Simulation summary

With PBEsol, we obtain for Ga1 In2 P3 [I-4m2, No. 119] a bulk modulus K of 72 GPa.
Calculations on C1 Hf1 O1 Zr1 [P3m1, No. 156] with SevenNet-l3i5 (machine-learned potential) yield a Voigt–Reuss–Hill shear modulus of 63.28 GPa, an aggregate Young's modulus Y (VRH) of 172.3 GPa, a c11 of 321.4 GPa, a c12 of 145.2 GPa, a c13 of 149.6 GPa and a c33 of 340.6 GPa.
Calculations on half-Heusler TiNiGe [F-43m, No. 216] with LDA yield a c44 of 105.0 GPa, a Poisson's ratio from the Hill-averaged bulk and shear moduli of 0.267, a longitudinal wave speed cL in a polycrystal of 6.550 km s⁻¹, a speed of sound (shear waves, polycrystal) of 3.692 km s⁻¹ and an elastic Debye temperature θD of 505.6 K.
As measured, unstrained SrS (NaCl type, Fm-3m) has a smallest direct gap of 4.83 eV (single crystal, 2 K, direct gap at X point). With GW (G₀W₀@PBE), we obtain for rock-salt SrS [Fm-3m] (+3% shear strain between [001] and [110]) a calculated direct gap Eg,dir of 4.332 eV.
With r²SCAN, we obtain for Ba2N [R-3m] (+2.4% biaxial strain in the (0001) plane, other dimensions held) a mean nearest-neighbor separation of 2.790 angstrom, a shortest bond length from N to its first coordination sphere of 2.790 angstrom and a longest N bond length in the first coordination shell of 2.790 angstrom.
With PBEsol, we obtain for aurostibite (AuSb2) (P = 4 GPa) a bulk modulus K of 108 GPa.
Calculations on α-Sn [Fd-3m, No. 227] (P = 6 GPa) with PBE yield a near-Fermi-level density of states (DOS, window half-width ≈ 0.2 eV) of 0.032 states/eV per atom.
With PBE, we obtain for B1 ScSb a near-Fermi-level density of states (DOS, window half-width ≈ 0.2 eV) of 0.180 states/eV per atom, a Fermi velocity averaged over the Fermi surface of 6.593 10⁵ m/s, an intraband plasma frequency ωp (isotropic average) of 2.775 eV and a ρ0λ averaged over transport directions of 42.83 10⁻¹⁶ Ω m².
Calculations on Al1 B1 N2 [P-4m2, No. 115] (+4.5% shear, axes [001] and [100]) with PBEsol yield a reciprocal of the direction-averaged inverse hole effective mass of 1.183 m0, a Voigt–Reuss–Hill shear modulus of 180.9 GPa, an aggregate Young's modulus Y (VRH) of 442.5 GPa, a strain energy per atom of 10.26 meV per atom and a shear stress τ of 9.079 GPa.
Calculations on ZrTi2HfN4 [P4mm] with PBEsol yield a heat of formation of -1.87 eV/atom.
In the lab, Ca1 Cl2 (Pnnm) shows a band gap of 10.5 eV (single crystal, XPS and quantum yield). Calculations on Ca1 Cl2 [Fm-3m, No. 225] with r²SCAN yield a calculated direct gap Eg,dir of 5.394 eV.
In experiments on unstrained NbH2 (Fm-3m), the volume is 7.92 Å³/atom (diffraction). Calculations on fluorite-type NbH2 (uniaxial strain ∥ [001]: -2.4%) with PET-OMat-S (machine-learned potential) yield an atomic volume of 7.9 Å3/atom.